DFT results

Calculations on Ca2MgSi2O7 in P-42_1m with HSE06+D3 yield a modulus of elasticity in shear (isotropic) of 42.5 GPa, a polycrystalline Young's modulus E of 112 GPa, an isotropic Poisson ratio ν of 0.315, an elastic stiffness coefficient c11 of 164 GPa, an elastic stiffness coefficient c12 of 90.9 GPa and an elastic stiffness coefficient c13 of 57.1 GPa. As measured, Ca2MgSi2O7 (P-421m) has a C11 of 175 GPa (295 K, piezoelectric resonance) and a C13 of 66 GPa (295 K, piezoelectric resonance).

With vdW-DF3-opt2, we obtain for rock-salt EuTe a modulus of elasticity in shear (isotropic) of 25.9 GPa, a polycrystalline Young's modulus E of 63.4 GPa, an isotropic Poisson ratio ν of 0.223, an elastic stiffness coefficient c11 of 107 GPa, an elastic stiffness coefficient c12 of 3.6 GPa and an elastic stiffness coefficient c13 of 3.6 GPa. Experimentally, it has a C11 of 93.6 GPa (single crystal, 77.6 K, ultrasonic velocities) and a C12 of 6.7 GPa (77.6 K).